Computed values

With PET-OMat-S+D3(BJ) (machine-learned potential), we obtain for AuGaTe2 [P1] (-0.5% biaxial strain in the (001) plane) (remark: without LO-TO splitting) a highest Γ-point phonon frequency of 236 cm⁻¹.

Calculations on MgMoN2 [P63/mmc] with PET-OMat-S (machine-learned potential) yield a direction-averaged lattice contribution to the thermal conductivity at 300 K of 51.11 W/m-K, a κ$_L$ (⊥ c, 300 K) of 63.28 W/m-K, a phonon thermal conductivity along the c-axis at 300 K of 26.79 W/m-K and an isotopically pure lattice thermal conductivity κ$_{pure}$ at 300 K, averaged over x, y and z of 61.24 W/m-K.

Calculations on hexagonal Sc1 Zr3 [P$\bar{6}$m2] with r²SCAN yield an E$_f$ of 0.0 eV per atom.

With LDA, we obtain for 4H-zinc(II) sulfide (-2% uniaxial deformation along [11$\bar{2}$0]) a volume of 19 Å3/atom. Experimentally, unstrained ZnS (4-layer polytype, P63mc) has a volume of 19.81 Å³/atom (diffraction).